Q: What does r2SCAN, harmonic give for MgN3SrV (P21, #4)?
A: The frequency of the lowest-lying optic mode at the Brillouin-zone centre (r²SCAN, imaginary taken as negative) is 109 1/cm, the frequency of the top phonon branch at Γ at the r2SCAN level, ignoring LO-TO splitting is 878 1/cm, the r2SCAN frequency of the softest cell-doubling mode (imaginary shown as negative) is 23 1/cm, the largest imaginary phonon frequency (r2SCAN, given as negative, 0 if none) is 0 1/cm, the maximum phonon wavenumber at the r2SCAN level is 911 1/cm and the average phonon frequency ⟨ω⟩ calculated with r2SCAN is 388 1/cm.

Task: estimate the DFT-r2SCAN result for AgCuFe2Te4 (I-42m, #121).
Answer: density ρ 6.06 g/cc, decomposition energy ΔE_d (compound minus competing phases) 16 meV/atom and cohesive energy 3.26 eV atom⁻¹

Q: What does DFT-r2SCAN give for H2Li2Pd (I4/mmm, #139)?
A: The smallest principal plasma frequency is 0.92 eV, the ω_p (maximum over directions) is 3.95 eV, the rms Fermi velocity is 7.86 10⁵ m/s, the ρλ figure of merit is 37.5 10⁻¹⁶ Ω m², the resistivity times electron mean free path along the axis where the product is smallest is 25.7 10⁻¹⁶ Ω m² and the worst-axis ρλ product is 469.2 10⁻¹⁶ Ω m².

Task: estimate the DFT-r2SCAN result for B2BaEu2O6 (Cm, #8).
Answer: E_f -3.0 eV atom⁻¹

Q: What does DFT-r2SCAN give for UTaN2 (P-6m2)?
A: The V/N is 13 Å^3/atom.

Q: What does DFT-r2SCAN give for NbPdTi (Pnma, #62)?
A: The density ρ is 8.23 g/cc, the decomposition energy ΔE_d (compound minus competing phases) is 133 meV/atom, the cohesive energy is 5.31 eV atom⁻¹ and the density of states at the Fermi level is 0.86 per eV per atom.

Task: estimate the PBE linear response, Monte Carlo result for LiO3Ru (R32, #155) (transition: Néel).
Answer: T_N (linear response) 544 K

Task: estimate the r2SCAN+U result for Cs2F6FeV (Fm-3m, #225).
Answer: V/N 16 Å^3/atom

Task: estimate the DFT-r2SCAN result for Bi3CuSm5 (P-62m, #189) (remark: 4f moments left out).
Answer: net spin moment 0.0 μB per atom

Task: estimate the AFQMC on cohesion (against r2SCAN) result for dicalcium silicide (Fm-3m, #225).
Answer: ΔE_coh (AFQMC − DFT) -0.21 eV atom⁻¹

Task: estimate the DFT-r2SCAN result for Ge2MnV (P21, #4).
Answer: density ρ 7.22 g/cc, decomposition energy ΔE_d (compound minus competing phases) 80 meV/atom, cohesive energy 4.08 eV atom⁻¹ and density of states at the Fermi level 0.55 per eV per atom

Q: What does r2SCAN+U give for Sr3CrO5 (Pmmn) (remark: the magnetic order is undecided)?
A: The maximum local magnetic moment is 1.66 Bohr magnetons, the magnetization is 0.00 T, the magnitude of the spin polarization at the Fermi level is 0.0 % and the energy of the lowest non-ferromagnetic order relative to the ferromagnetic state is -3 meV per magnetic atom.

Task: estimate the DFT-PBE result for BGd3Si5 (P-62m, #189).
Answer: maximum local magnetic moment 6.92 Bohr magnetons, magnetization 0.00 T, magnitude of the spin polarization at the Fermi level 0.0 % and energy of the lowest non-ferromagnetic order relative to the ferromagnetic state -42 meV per magnetic atom

Q: What does r2SCAN+rVV10 give for EuLi2O4Si (I-42m, #121)?
A: The V/N is 11 Å^3/atom.

Task: estimate the DFT-r2SCAN result for BaCu7K3S6 (C2/m, #12).
Answer: V/N 21 Å^3/atom
As measured, it has a volume of 21.34 Å³/atom (100 K, diffraction).

Task: estimate the DFT-r2SCAN result for ClEu2H3S3 (Pm, #6).
Answer: V/N 21 Å^3/atom